DFT results

VOCl, two-dimensional structure, +2.4% biaxial strain in its plane | DFT (LDA) | near-Fermi-level density of states (DOS, window half-width ≈ 0.2 eV) 0.825 states/eV per atom | electron spin polarization in an energy window around E_F 96.99 % | largest on-site spin moment 1.859 μ_B | strain energy E_s 10.09 meV per atom | average in-plane stress (tensile positive) 3.569 N/m
C2H6O6 in P21/c | vdW-DF-cx (remark: doubtful: it relaxed to a cell whose proportions differ from the given one's by over 8%) | atomic volume 7.9 Å^3/atom [experimental value: volume 8.75 Å³/atom (100 K, diffraction)]
Mg4SSe3 in Pmm2 | DFT-r2SCAN (remark: doubtful) | harmonic mean of the directional hole effective masses 0.935 m_0
ScCrC2 in P4/nmm, #129 | mBEEF | atomic volume 10.4 Å^3/atom